First-principles data

## ZrSe$_{2}$ [C2/m, no. 12]
DFT (LDA) results
mean atomic volume: 23.8 Å3/atom

## Mn$_{2}$Ga$_{2}$Ge [P$\bar{3}$m1, no. 164]
DFT-r2SCAN results
mean atomic volume: 15.3 Å3/atom

## Ta$_{2}$V [I4/mmm, no. 139]
MS-PBEl results
mean atomic volume: 16.3 Å3/atom

## Bi5SbO8S [P1]
DFT-PBEsol results
mean atomic volume: 17.8 Å3/atom

## VTaP$_{2}$ [P$\bar{3}$m1, no. 164]
r²SCAN-L results
mean atomic volume: 14.7 Å3/atom

## In3Ga2P3Sb2 [R3m], +2% uniaxial strain along [1-100]
DFT-r2SCAN results
mean atomic volume: 27.3 Å3/atom

## VRuIr$_{2}$O$_{8}$ [Immm, no. 71]
DFT-r2SCAN results
mean atomic volume: 10.4 Å3/atom

## Si [P2$_{1}$/m, no. 11]
PET-OMAD-S (machine-learned potential) results
mean atomic volume: 20.6 Å3/atom
experimental value: Si (Fd-3m): volume 20.02 Å³/atom (300 K, diffraction)

## tetragonal ZrO$_{2}$, +2% uniaxial strain along [001]
PET-MAD-S 1.6+D3(BJ) (machine-learned potential) results
mean atomic volume: 11.4 Å3/atom
experimental value: unstrained ZrO2 (P42/nmc): volume 11.16 Å³/atom (diffraction)

## IrCuAl$_{2}$ [Cmme, no. 67]
BEEF-vdW results
mean atomic volume: 13.7 Å3/atom

## TiO$_{2}$(B) [C2/m, no. 12], +1% uniaxial strain along [001]
rigid-ion Morse (force field) results
remark: doubtful: it relaxed to a cell whose proportions differ from the given one's by over 8%
mean atomic volume: 12.4 Å3/atom
experimental value: unstrained TiO2 (P42/mnm): volume 10.39 Å³/atom (diffraction)

## AuAlS2 [C2/c], +1.5% biaxial strain in the (001) plane
DFT-r2SCAN results
mean atomic volume: 19.2 Å3/atom

## KNa$_{2}$Au$_{3}$P$_{2}$ [R$\bar{3}$m, no. 166]
vdW-DF results
mean atomic volume: 25.1 Å3/atom

## RuCu [P4mm]
DFT-r2SCAN results
mean atomic volume: 12.7 Å3/atom

## KF [Fm$\bar{3}$m, no. 225], -0.8% biaxial strain in the (111) plane
DFT-PBEsol results
mean atomic volume: 18.6 Å3/atom
experimental value: unstrained KF (Fm-3m): volume 19.11 Å³/atom (diffraction)

## Cr$_{6}$ZnSi [P4/mmm, no. 123]
DFT-PBEsol results
remark: doubtful
mean atomic volume: 11.8 Å3/atom